{"formula": "Ba2SrHf3O9", "sg": "P-3m1", "xc": "DSH", "calculated smallest direct gap [eV]": 6.627}
{"formula": "orthorhombic barium disilicide", "case": "+1.5% [001] uniaxial strain", "xc": "DD-r²SCANH", "calculated smallest direct gap [eV]": 1.574, "expt.": "BaSi2 (Pnma): smallest direct gap = 1.39 eV (film, 500 nm, 295 K, direct absorption edge from photocurrent spectrum)"}
{"formula": "magnesium hafnate (MgHfO3)", "sg": "R3c", "xc": "r²SCANh", "calculated smallest direct gap [eV]": 6.795}
{"formula": "beryllium telluride (BeTe)", "sg": "P4_2/mnm", "case": "+1% [110] uniaxial strain", "xc": "PBEsol", "calculated smallest direct gap [eV]": 2.143, "expt.": "unstrained BeTe (zinc blende, F-43m): smallest direct gap = 4.1 eV (300 K, optical reflection)"}
{"formula": "CdZnSn2Sb4", "sg": "I-4", "case": "under an applied pressure of 4.5 GPa", "xc": "HSE06", "calculated smallest direct gap [eV]": 0.706}
{"formula": "KNaMg2As2", "sg": "P4mm", "xc": "PBEsol", "calculated smallest direct gap [eV]": 0.959}
{"formula": "cesium tellurate (Cs2TeO4)", "sg": "I4/mmm", "case": "in the Rb2TeO4 lattice", "xc": "HSE06", "remark": "doubtful: two programs disagree under PBEsol", "calculated smallest direct gap [eV]": 3.718}
{"formula": "Na2SnGeCl6", "sg": "R3", "case": "-1% uniaxial strain along [1-100]", "xc": "PBEsol+D3(BJ)", "calculated smallest direct gap [eV]": 3.691}